Formula & Space group & Method & Remark & Result & experimental value \\
\hline
C3GeSi3Sn & Cm, no. 8 & PET-MAD-S 1.6 (machine-learned potential) & - & bulk elastic modulus 151 GPa & - \\
O2-LiCoO2 & P63mc & DFT (PBE) & doubtful: it includes the strain energy of another functional's geometry & formation energy -1.4 eV/atom & LiCoO2 (R-3m): formation enthalpy -678.1 kJ/mol (powder, 298 K, high-temperature oxide melt drop solution calorimetry) \\